Computed values

PET-OMat-S (machine-learned potential) gives Co3GeIrSi3 (R3, #146) (at 7.5 gigapascals) a cell volume per atom of 11.6 Å^3/atom. PBE+D3(BJ) predicts that ordered W0.5Mo0.5S1.5Te0.5 (P3m1, #156) (+1.5% biaxial strain parallel to (0001)) has a calculated Eg of 0.29 eV. HSE06@PBE gives BiGeSb3Te7 (P3m1, #156) (-2.4% biaxial strain parallel to (0001)) a calculated Eg (direct) of 0.503 eV. PBE+D3(BJ) gives OSeSr2 (R-3m, #166) a cell volume per atom of 23.0 Å^3/atom. DFT-PBE predicts that ordered ZnS0.25Se0.25Te0.5 (Pm, #6) has a cell volume per atom of 25.6 Å^3/atom. DFT-PBEsol gives ZrWN2 (P-3m1) a density of states N(E) averaged over approximately EF ± 0.2 eV of 0.293 states/eV per atom, a Hill shear modulus of 185.2 GPa, a Young's modulus (Voigt–Reuss–Hill average) of 465.2 GPa, an elastic stiffness constant C11 of 488.8 GPa, an elastic stiffness constant C12 of 230.0 GPa and an elastic stiffness constant C13 of 179.6 GPa. DFT-HSE06 gives a sheet of MoSe2 an IP of 5.75 eV. DFT (LDA) gives BN (boron nitride) (Fmm2, #42) (-2.4% biaxial strain parallel to (010)) a cell volume per atom of 8.1 Å^3/atom. Experimentally, unstrained BN (F-43m) has a volume of 5.91 Å³/atom (diffraction). DFT-PBEsol gives ordered SnHf0.5Ti0.5O3 (I4mm, #107) (at 8 gigapascals) a cell volume per atom of 12.5 Å^3/atom. DFT-PBE predicts that Ni5Ti (F-43m, #216) (remark: doubtful: it includes the strain energy of another functional's geometry) has a ΔHf of -0.19 eV atom⁻¹. DFT-PBEsol gives GeN4Sn2 (P21/m, #11) (-1% strain applied along the [001] axis) a cell length a of 8.532 Å, a b lattice parameter of 3.313 Å, a cell length c of 8.520 Å, a density ρ of 5.751 g cm⁻³, a mean nearest-neighbour distance of 1.921 Å and a shortest N nearest-neighbour distance of 1.829 Å. PET-OMat-S (machine-learned potential) gives Cl6CrMnTl2 (P4/mmm, #123) (-2% strain applied along the [100] axis) a cell volume per atom of 25.2 Å^3/atom.